First-principles data

Crystal & Symmetry & System & Theory & Remark & Result & experiment \\
\hline
CeCoGe & P4/nmm & - & SevenNet-l3i5 (machine-learned potential) & - & volume per atom 19.2 Å³ per atom & volume 19.90 Å³/atom (diffraction) \\
hexagonal Al$_{5}$Ba$_{3}$SnSr$_{2}$ & P-6m2 & neutral Sr vacancy, 33-atom cell, μ$_{i}$ = μ$_{i}$(pure element) & DFT (PBEsol) & doubtful & energy of formation 1.50 eV & - \\
monoclinic S$_{8}$Sn$_{3}$Ta & P2/m & neutral S vacancy (site 2 of 4), 24-atom cell, μ$_{i}$ = μ$_{i}$(pure element) & PET-OMat-S (machine-learned potential) & doubtful: it includes the strain energy of another functional's geometry & energy of formation 1.50 eV & - \\
β-zirconium monosilicide & - & Pt-on-Si substitution, 1 of 12 replaced & r²SCAN+rVV10 & - & energy of substitution -0.04 eV & - \\
ZrPtPd2 & P4/mmm & - & DFT (r2SCAN) & - & computed VBM–CBM gap 0.00 eV & - \\
hexagonal CuSe$_{2}$ (copper diselenide) & P6$_{3}$/mmc & (10-10) surface, 9.8 Å thin film & SCAN+rVV10 & doubtful: it includes the strain energy of another functional's geometry & γ$_{surf}$ 0.34 J/m^2 & - \\
hexagonal ordered W$_{0.2}$Mo$_{0.8}$N & P-6m2 & P-on-N substitution (site 3 of 3), 1 of 20 replaced & hybrid DFT (HSE06) & - & energy of substitution 0.81 eV & - \\
RuTa$_{5}$W$_{4}$ & - & (110) slab, roughly 9 Å in thickness, outermost Ru sites occupied by Cu & HSEsol & - & D(E) averaged from about 0.2 eV below to about 0.2 eV above E$_{F}$ 0.567 states/eV per atom & - \\
cubic FeSSe & P2$_{1}$3 & neutral Se vacancy, 24-atom cell, μ$_{i}$ = μ$_{i}$(pure element) & DFT (PBEsol) & doubtful & energy of formation 3.51 eV & - \\
tetragonal Al$_{12}$Sr & I4/mmm & neutral Sr vacancy, 52-atom host supercell & DFT (r2SCAN) & - & average displacement of first-nearest-neighbor atoms away from the defect site -0.046 Å; maximum atomic displacement in the host lattice 0.099 Å & - \\
rhombohedral Ba$_{2}$Ga$_{6}$PdPt & R-3m & - & optPBE-vdW & doubtful: it includes the strain energy of another functional's geometry & enthalpy of formation -0.54 eV atom⁻¹ & - \\
NaBa3TaO6 & R-3c & Hf substituting for Ta, 1 in 4 & DFT (r2SCAN) & - & unit cell dimension a 10.31 Å; unit-cell parameter c 11.98 Å; mean dopant-site bond length (CN = 6) 2.101 Å; ΔV/V (per-atom volumes) 0.723 % & - \\